Calculated properties

GaInFeMn in Pmmm, ε$_{biax}$ = -3% in the (010) plane, all other strains zero by DFT (PBEsol) (remark: without LO-TO splitting) → highest Γ-point phonon frequency 277 1/cm
MnRb$_2$I$_5$Br in I4mm by DFT (r2SCAN) (remark: without LO-TO splitting) → highest Γ-point phonon frequency 239 1/cm
MnIrZrMg in F$\bar{4}$3m by DFT (PBEsol) (remark: without LO-TO splitting) → highest Γ-point phonon frequency 301 1/cm
AuIn2SnBi in P3m1 by DFT (PBEsol) (remark: without LO-TO splitting) → highest Γ-point phonon frequency 134 1/cm
Tl2H2I3Br in Fmm2, +1% biaxial strain in the (001) plane, other dimensions held by PET-MAD-S 1.6 (machine-learned potential) (remark: without LO-TO splitting) → highest Γ-point phonon frequency 1322 1/cm
Ga4PSb3 in P-4m2 by DFT (PBEsol) (remark: without LO-TO splitting) → highest Γ-point phonon frequency 309 1/cm
AgPt$_3$Ru$_2$ in P4/mmm by hybrid DFT (HSE06) (remark: without LO-TO splitting) → highest Γ-point phonon frequency 227 1/cm
CaSb$_2$S$_3$O in Cm by DFT (LDA) (remark: without LO-TO splitting) → highest Γ-point phonon frequency 498 1/cm
post-perovskite MgGeO3 in Cmcm by DFT (r2SCAN) (remark: without LO-TO splitting) → highest Γ-point phonon frequency 754 1/cm [experimental value: MgGeO3 (R-3): highest zone-centre phonon 719 cm⁻¹ (powder, 293 K, Raman spectroscopy)]
Zn$_3$HgSe$_2$Te$_2$ in P3m1, +3% strain applied along the [11$\bar{2}$0] axis by Stillinger-Weber (force field) (remark: without LO-TO splitting) → highest Γ-point phonon frequency 314 1/cm
BeCdGe$_2$Bi$_4$ in I$\bar{4}$ by DFT (PBEsol) (remark: without LO-TO splitting) → highest Γ-point phonon frequency 409 1/cm
WMo$_2$B$_2$ in P4/mbm by PET-MAD-S 1.6 (machine-learned potential) (remark: without LO-TO splitting) → highest Γ-point phonon frequency 545 1/cm
GaIn3N3As in P3m1 by DFT (r2SCAN) (remark: without LO-TO splitting) → highest Γ-point phonon frequency 604 1/cm
MgZn3S4 in P3m1 by DFT (PBEsol) (remark: without LO-TO splitting) → highest Γ-point phonon frequency 389 1/cm
AgPdTi$_4$ in Cmmm by EAM (force field) (remark: doubtful: it relaxed to a cell whose proportions differ from the given one's by over 8%; without LO-TO splitting) → highest Γ-point phonon frequency 272 1/cm
Co$_2$RuSi$_3$ in P4/mmm by PET-OMAD-S (machine-learned potential) (remark: without LO-TO splitting) → highest Γ-point phonon frequency 447 1/cm